{"compound": "rhombohedral BiI3", "space_group": "R-3", "method": "r²SCAN+D4", "cell volume per atom [Å^3/atom]": 44.2, "observed": "volume = 42.23 Å³/atom (diffraction)"}
{"compound": "rhombohedral CuFe4AlS8", "space_group": "R3m", "method": "r2SCAN", "cell volume per atom [Å^3/atom]": 17.5}
{"compound": "rhombohedral Bi3Se4", "space_group": "R-3m", "method": "r²SCAN+rVV10", "cell volume per atom [Å^3/atom]": 29.1, "observed": "volume = 29.67 Å³/atom (diffraction)"}
{"compound": "trigonal KHf2Pt2BiSb2", "space_group": "P3m1", "method": "r2SCAN", "cell volume per atom [Å^3/atom]": 26.7}
{"compound": "rhombohedral Mg4NiO5", "space_group": "R-3m", "method": "r²SCAN+U", "cell volume per atom [Å^3/atom]": 9.3}
{"compound": "orthorhombic Cs2MnO3", "space_group": "Cmce", "method": "r²SCAN+U", "cell volume per atom [Å^3/atom]": 21.9}
{"compound": "LuPd3Se4", "space_group": "Pm-3n", "method": "r2SCAN", "cell volume per atom [Å^3/atom]": 21.1}
{"compound": "tetragonal RbUSbO6", "space_group": "P4_1", "method": "r2SCAN", "cell volume per atom [Å^3/atom]": 17.3}
{"compound": "trigonal Pt3Al5Ge", "space_group": "P3m1", "method": "r2SCAN", "cell volume per atom [Å^3/atom]": 17.1}
{"compound": "cubic Cs2HgCdF6", "space_group": "Fm-3m", "method": "r2SCAN", "cell volume per atom [Å^3/atom]": 18.6}
{"compound": "monoclinic Mg2W3O8", "space_group": "Cm", "method": "r2SCAN", "cell volume per atom [Å^3/atom]": 11.2}
{"compound": "hexagonal Ni3Ga2Si", "space_group": "P6/mmm", "method": "r2SCAN", "cell volume per atom [Å^3/atom]": 13.5}